According to r2SCAN+D3(BJ), Hf<sub>2</sub>Sn<sub>3</sub>S<sub>6</sub>Se<sub>4</sub> (P3m1, trigonal) (at 1 GPa) has a hole effective mass m<sub>h</sub>* harmonically averaged over directions of 0.347 mₑ.
According to SevenNet-0 (machine-learned potential), K<sub>2</sub>In<sub>2</sub>O<sub>2</sub>TeS (Pmm2, orthorhombic) has a lowest zone-centre optic mode frequency (negative when imaginary) of 12.00 cm-1.
According to vdW-DF-cx, Ru3Ir2Co5 (P3m1) (remark: doubtful: it includes the strain energy of another functional's geometry) has a heat of formation of 0.08 eV per atom.
At the SevenNet-0 (machine-learned potential) level, Pb<sub>2</sub>SiO<sub>4</sub> (Pnma, orthorhombic) shows a heat of formation of -1.90 eV per atom. When Pb2SiO4 (phase not stated) is measured, the formation enthalpy is -329.3 kcal/mol (298 K).
According to MS0, CoIn4 (Im-3m) has an average volume per atom of 22.7 Å³ per atom.
According to PET-OMat-S (machine-learned potential), Co2Rh3NiAl6 (Pm) has an average volume per atom of 12.7 Å³ per atom.
At the r2SCAN meta-GGA level, MgRh<sub>4</sub>Al<sub>3</sub> (Cmmm, orthorhombic) (+1.5% biaxial strain in the (001) plane, other dimensions held) shows a N(E) within ~0.2 eV of E<sub>F</sub> of 0.178 states/eV per atom, a strain energy E<sub>s</sub> of 7.897 meV/atom and a half-trace of the in-plane stress tensor (compression negative) of 6.277 GPa.
At the r2SCAN meta-GGA level, delta′-Ti<sub>2</sub>N (+2.4% uniaxial strain along [001]) shows a cell length a of 4.119 Å, a lattice parameter c of 9.077 Å, a crystal density of 4.734 g/cm3, a mean nearest-neighbor separation of 2.068 Å, a shortest N–neighbor distance in the first coordination shell of 2.068 Å and a maximum distance from N to its first-shell neighbors of 2.079 Å. In experiments on unstrained Ti2N (P42/mnm), the density is 4.91 g/cm³ (X-ray density). In experiments on unstrained Ti2N (α, tetragonal, I41/amd), a = 4.14, c = 8.805 Å.
At the r2SCAN meta-GGA level, La5YSe4 (I4/m) shows a heat of formation of -1.50 eV per atom.
At the DFT (PBEsol) level, Ta8NiC4S8 (R-3m) (+1% biaxial strain in the (0001) plane, other dimensions held) shows a magnetic moment per atom of 0.04 μB per atom.
At the HSE06 hybrid DFT level, LiAgB<sub>2</sub>S<sub>4</sub> (I-4, tetragonal) shows an average volume per atom of 15.4 Å³ per atom.
At the r2SCAN+D3(BJ) level, C<sub>20</sub>H<sub>28</sub>Br<sub>2</sub>O<sub>4</sub> (P2<sub>1</sub>/c, monoclinic) shows an average volume per atom of 9.5 Å³ per atom. Experimentally, it has a volume of 9.72 Å³/atom (100 K, diffraction).
According to PBEsol+DMFT, GdCoGe<sub>3</sub> (Pmn2<sub>1</sub>, orthorhombic) has a long-time d-shell moment in the paramagnet (maximum over sites) of 0.072 μB, a largest equal-time local magnetic moment of any d shell of 1.349 μB and a quasiparticle mass enhancement factor m*/m<sub>b</sub> of 1.115.
At the PET-OMat-S (machine-learned potential) level, MnAu8Cu2 (C2/m) (-1.5% biaxial strain in the (100) plane) shows a strain energy E<sub>s</sub> of 2.181 meV/atom and a half-trace of the in-plane stress tensor (compression negative) of -1.396 GPa.
According to DFT (PBEsol), Ba<sub>2</sub>Na<sub>3</sub>Se<sub>2</sub>Te<sub>2</sub> (I4/mmm, tetragonal) has a N(E) within ~0.2 eV of E<sub>F</sub> of 0.633 states/eV per atom.
According to DFT-LDA, WS<sub>2</sub> (P-6m2, hexagonal) has a conduction-band effective mass of 0.61 mₑ.
At the r2SCAN meta-GGA level, In<sub>6</sub>N<sub>4</sub>PAs (P3m1, trigonal) (-1% biaxial strain in the (0001) plane) shows a lattice strain Δd/d<sub>0</sub> of the (0001) planes of 0.705 %.
According to r2SCAN meta-GGA, Ru<sub>4</sub>FeAl<sub>3</sub> (P4/mmm, tetragonal) (-2.25% uniaxial strain along [001]) has a magnetic moment per atom of 0.00 μB per atom.
According to MACE-MPA-0 (machine-learned potential), InGa<sub>4</sub>PSb<sub>4</sub> (I-4, tetragonal) has a lowest zone-centre optic mode frequency (negative when imaginary) of 62.19 cm-1.
According to WC, Fe<sub>2</sub>In<sub>3</sub> (P-3m1, trigonal) (+2% biaxial strain in the (0001) plane) has a magnetic moment per atom of 0.92 μB per atom.
At the MACE-MPA-0 (machine-learned potential) level, La2Al4Si4ON (P4/mmm) (remark: doubtful: it relaxed to a cell whose proportions differ from the given one's by over 8%) shows a bulk modulus K of 121 GPa.
According to r2SCAN-L, La<sub>3</sub>FeIn (Pm-3m, cubic) has a N(E) within ~0.2 eV of E<sub>F</sub> of 0.872 states/eV per atom.
According to DFT (PBEsol), Rh2Cu4Al (C2/m) has a crystal density of 9.305 g/cm3, a mean nearest-neighbor separation of 2.495 Å, a cell length a of 10.61 Å, a b lattice parameter of 2.731 Å, a lattice parameter c of 6.377 Å and an interaxial angle β in the conventional cell of 109.9 degrees.
According to HISS, HfN (P63/mmc) (-0.75% uniaxial strain along [0001]) has a calculated band-gap energy of 0.00 eV. Experimentally, unstrained HfN (Fm-3m) has a band gap of 0 eV (a metal, no gap).
At the DFT (PBEsol) level, MnGa<sub>2</sub> (I4/mmm, tetragonal) shows a C<sub>12</sub> of 166.3 GPa, a C<sub>13</sub> of 109.6 GPa, a C<sub>33</sub> of 194.4 GPa, a C<sub>44</sub> of 115.9 GPa, a largest on-site spin moment of 1.017 μB and a Hill-averaged Poisson ratio of 0.357.
According to r2SCAN+D3(BJ), BiAsSb<sub>2</sub>S<sub>3</sub>Te<sub>3</sub> (Pm, monoclinic) (on the lattice of ScBiSb2S3Te3) has a mean nearest-neighbor separation of 2.695 Å and an average distance from the As site to its 6 nearest neighbors of 2.815 Å.
According to WC, CsPbI<sub>3</sub> (Cmcm, orthorhombic) (+1.6% biaxial strain in the (001) plane, other dimensions held) has a strain energy E<sub>s</sub> of 1.223 meV/atom and a half-trace of the in-plane stress tensor (compression negative) of 0.441 GPa.
According to r2SCAN+rVV10, Ag<sub>2</sub>Sb<sub>2</sub>MnSe<sub>6</sub> (C2/c, monoclinic) has a N(E) within ~0.4 eV of E<sub>F</sub> of 0.380 states/eV per atom, a spin polarisation near the Fermi level of 35.65 % and a largest on-site spin moment of 4.141 μB.
At the DFT (PBEsol) level, Sc2AgZn (Cmcm) shows a heat of formation of -0.34 eV per atom.
At the HSE06 hybrid DFT level, Fr<sub>9</sub>Bi<sub>2</sub>Sb (Immm, orthorhombic) shows a cell length a of 6.766 Å, a b lattice parameter of 9.578 Å, a lattice parameter c of 20.30 Å, a crystal density of 6.428 g/cm3 and a mean nearest-neighbor separation of 4.110 Å.
According to r2SCAN meta-GGA, alpha-Fe2O3 (R-3c) (at 5 GPa) (remark: doubtful: the run may have ended in a false, metastable or unconverged electronic or spin state) has a magnetic moment per atom of 0.40 μB per atom. In experiments on Fe2O3 (α (hematite), R-3c) at ambient pressure, the saturation moment per atom is 0.002 μB (in a saturating field, along perpendicular to [111], weak ferromagnetic moment of canted antiferromagnet).
At the DFT (PBEsol) level, Pt<sub>2</sub>Ni<sub>3</sub>Al<sub>5</sub> (C2/m, monoclinic) (+1.5% biaxial strain in the (001) plane) shows an average volume per atom of 13.1 Å³ per atom.